DFT results

compound	symmetry	case	measured	method	remark	highest zone-center phonon frequency [cm-1]
cubic YHg	Pm-3m	-1% biaxial strain in the (001) plane	-	PET-OMat-S (machine-learned potential)	without LO-TO splitting	92
orthorhombic BaTiO2S	Pmm2	-	-	PBE	without LO-TO splitting	760
tetragonal Li2SrSnS4	I-42m	at 2 GPa	-	PBEsol	without LO-TO splitting	401
L12 PdAu3	-	+3% uniaxial strain along [001]	-	PBEsol	without LO-TO splitting	175
rhombohedral MgCdS2	R3m	+1.5% biaxial strain in the (10-10) plane	-	PBEsol	without LO-TO splitting	325
CsH2PO4	P21/m	-	CsH2PO4 (P21): highest zone-centre phonon 2680 cm⁻¹ (80 K, Raman)	PBEsol	without LO-TO splitting	2527
rhombohedral GaS	R-3m	-1% uniaxial strain along [1-100]	GaS (3R rhombohedral R-3m): highest zone-centre phonon 362 cm⁻¹ (film, Raman)	PBE+D3(BJ)	without LO-TO splitting	371
tetragonal CaO2	I4/mmm	-	-	PBEsol	without LO-TO splitting	921
tetragonal TiNiAl2	I4/mmm	-	-	PBE	without LO-TO splitting	341
Cd2SSe	R3m	+0.5% biaxial strain in the (0001) plane	-	SevenNet-0+D3(BJ) (machine-learned potential)	without LO-TO splitting	255
tetragonal GeBi2Te4	I-4m2	-	GeBi2Te4 (R-3m): highest zone-centre phonon 152 cm⁻¹ (single crystal, 300 K, Raman scattering)	PET-MAD-S 1.6 (machine-learned potential)	without LO-TO splitting	111
monoclinic IrCoSi2	P2_1	-	-	PBE	without LO-TO splitting	403